DFT results

compound  symmetry  system  observed  method  result
Cu2Ni3S4  P321  -  -  r²SCAN+rVV10  net magnetic moment 0.00 μB/atom
ZrNiCu2  C2  -  -  r2SCAN  volume 13.7 Å³/atom
NiTi2Te5  C2/m  -  -  r²SCAN+rVV10  volume 24.9 Å³/atom
MnWO4  I41md  -  -  r²SCAN+U  lead of the best altermagnetic order over the best other -1.3 meV per magnetic atom
calcium magnesium silicide (CaMgSi)  F-43m  -  -  diffusion Monte Carlo on cohesion (with LDA's fixed nodes)  cohesive energy by diffusion Monte Carlo 3.02 eV per atom
Ti8C3N2  C2/m  -  -  r2SCAN  formation energy -1.18 eV/atom
LaCuAl3  I4mm  -  -  r2SCAN  net magnetic moment 0.00 μB/atom
La3MoS6  Pmc21  -  -  r²SCAN+rVV10  formation energy -2.08 eV/atom
Pd3SnO5  P2/m  -  -  r²SCAN+rVV10  formation energy -0.95 eV/atom
Cu4WSe5  Cm  -  -  r²SCAN+rVV10  formation energy -0.27 eV/atom
NiFeHTeO6  P21  -  -  r²SCANh  volume 9.8 Å³/atom
CaTcSiO5  C2/c  -  -  r2SCAN  net magnetic moment 0.00 μB/atom
CrB-type nickel monoboride  -  -  density = 7.13 g/cm³ (CrB type)  r²SCAN+rVV10  density 7.35 g/cm³; cohesive energy 5.86 eV/atom; states at Fermi level 0.258 per eV per atom
RuO(NO3)2  P21/c  -  -  r²SCAN+rVV10  formation energy -0.53 eV/atom
SiTe3  P21/c  -  -  r²SCAN+rVV10  computed least direct gap 0.78 eV
MnOF  P-421m  -  -  r²SCAN+U  formation energy -2.31 eV/atom
AgAuSe2  P42/mmc  -  -  r2SCAN  net magnetic moment 0.00 μB/atom
Cu3TaSe3S  R3m  -  -  HSE06  computed band gap 2.51 eV
Cu2GeSb2S6  P-42c  -  -  optB86b-vdW  net magnetic moment 0.00 μB/atom
face-centered cubic yttrium  -  -  Y (P63/mmc): volume = 33.01 Å³/atom (diffraction)  r2SCAN  volume 33.2 Å³/atom
Bi2PN  Cmc21  -  -  r²SCAN+rVV10  formation energy 0.08 eV/atom
CsRb3CaCr3Br6Cl6  P4mm  -  -  r²SCAN+rVV10  density 3.78 g/cm³; energy above competing phases 10 meV/atom; cohesive energy 3.51 eV/atom; states at Fermi level 0.12 per eV per atom
SnV2O5  Pmmn  -  -  r²SCAN+U+rVV10  density 5.03 g/cm³; energy above competing phases 144 meV/atom
manganese ferrite (MnFe2O4)  Cmcm  (110) facet  -  r²SCAN+U  surface energy 1.29 J/m2